Simulation summary

Crystal & Symmetry & Case & Theory & Remark & Result & measured \\
\hline
MgTi5N6 & C2/m & Bi substituting for Ti (site 1 of 3), 1 in 15 & r2SCAN & - & density of states within about 0.4 eV of the Fermi energy 0.306 states/eV per atom & - \\
CN & - & (010) film, about 11 Å thick, with Si for the outermost C & HSE06 & doubtful: this k-mesh is coarse for a metal & work function 5.50 eV & - \\
NbBSe & No. 166 & 2D sheet, layer number N = 1 & r2SCAN+D3(BJ) & - & density of states within about 0.2 eV of the Fermi energy 0.215 states/eV per atom & - \\
RuPSe & No. 14 & (010) slab, t$_{film}$ = 11.8 Å & r2SCAN & doubtful: the gap is so narrow that the bands may be crossed or inverted & theoretical minimum direct energy gap 0.418 eV & - \\
Ca$_2$CoTeO$_6$ & No. 14 & (010) slab, t$_{film}$ = 11.2 Å & WC & - & theoretical energy gap 0.15 eV & - \\
Mg$_4$In$_3$ & No. 176 & Ag$_{Mg}$ (next to 9 In and 3 Mg), 1 of 16 replaced & PET-MAD-S 1.6 (machine-learned potential) & - & substitution energy 0.17 eV & - \\
As$_2$SSe$_2$ & No. 12 & Cd$_{As}$ (6-fold site), 1 of 12 replaced & mBEEF & - & theoretical widest gap in the density of states around E$_F$ 1.058 eV; theoretical occupied-unoccupied gap 0.000 eV & undoped As2SSe2 (amorphous): optical gap 1.94 eV \\
Ru$_4$Pt & No. 194 & Pd$_{Pt}$, 12.5% Pd-doped & PBEsol & - & density of states within about 0.4 eV of the Fermi energy 0.927 states/eV per atom & - \\
HfNiZn$_{11}$ & No. 2 & V$_{Zn}^{0}$ (next to 2 Ni and 8 Zn), 26-atom host supercell & r2SCAN & - & density of states within about 0.4 eV of the Fermi energy 0.339 states/eV per atom & - \\
wurtzite zinc monosulfide & - & Re$_{Zn}$, 1 of 24 replaced & LDA & - & total magnetic moment per cell 0.942 μB; largest single-site spin moment (m$_{max}$) 0.469 μB & - \\
alpha-PbO2-type germanium(IV) oxide & - & Na$_{Ge}$, 1 of 16 replaced & HSE06 & - & theoretical widest gap in the density of states around E$_F$ 1.814 eV; theoretical occupied-unoccupied gap 1.489 eV; total magnetic moment per cell 3 μB; largest single-site spin moment (m$_{max}$) 0.674 μB & undoped GeO2 (rutile, P42/mnm): band gap 4.68 eV (10 K, optical absorption) \\
VRuMo2O10 & P4 & neutral B interstitial, 28-atom cell, from the pure elements & SOGGA & doubtful: it includes the strain energy of another functional's geometry & E$_{form}$ -1.17 eV & - \\
K$_2$YSbS$_4$ & No. 10 & Y$_{K}^{0}$ (site 1 of 2), 32-site supercell, all Δμ = 0 relative to the elemental phases & r2SCAN & - & E$_{form}$ 0.02 eV & - \\
Ag$_2$HfCl$_6$ & No. 162 & 2D sheet, 4L & optB88-vdW & doubtful: the cell may not be fully relaxed & ionisation energy 7.19 eV & - \\
PbCdSn$_2$Se$_2$S$_2$ & No. 12 & - & LDA & doubtful: it includes the strain energy of another functional's geometry & mixing enthalpy with respect to C2/m PbCdSn$_2$Se$_4$ and C2/m PbCdSn$_2$S$_4$ 3.022 meV per atom & - \\
PtPd$_3$Ni$_4$ & No. 139 & - & EAM (force field) & without LO-TO splitting & highest phonon wavenumber at q = 0 (without LO–TO splitting) 256 cm⁻¹ & - \\
InGaSSe$_2$ & No. 160 & - & PBEsol+D3(BJ) & - & electron effective mass m* 0.10 m_0 & - \\
CaYSc$_2$Se$_4$ & No. 10 & V$_{Se}^{0}$ (next to 1 Ca, 3 Sc and 2 Y), 32-site supercell, all Δμ = 0 relative to the elemental phases & r2SCAN & - & E$_{form}$ 4.33 eV & - \\
Ti$_4$Ru & No. 166 & (11-20) slab, t$_{film}$ = 4.4 Å & r2SCAN & - & average nearest-neighbor distance 2.477 Å; height difference between the highest and lowest nuclei in the film 2.252 Å; closest atom–atom distance 2.444 Å & - \\
Hf$_2$CoSn & No. 11 & - & SevenNet-0 (machine-learned potential) & doubtful: it relaxed to a cell whose proportions differ from the given one's by over 8% & mean atomic volume 19.9 Å^3/atom & - \\
Fe2CoGe & F-43m & Mo substituting for Co, 1 in 8 & PBEsol & - & length of lattice vector a 5.662 Å; average distance from the impurity site to the 8 nearest atoms 2.517 Å; relative variation of the volume per atom 1.610 % & - \\
beta-zirconium monosilicide & - & - & optB88-vdW & - & density of states within about 0.4 eV of the Fermi energy 0.340 states/eV per atom & - \\
Sc$_2$SbSe & No. 187 & - & r2SCAN+SOC & doubtful: it includes the strain energy of another functional's geometry & formation enthalpy -1.47 eV per atom & - \\
Sr$_2$Si$_3$ & No. 63 & - & HSE12s & - & density of states within about 0.4 eV of the Fermi energy 0.395 states/eV per atom & - \\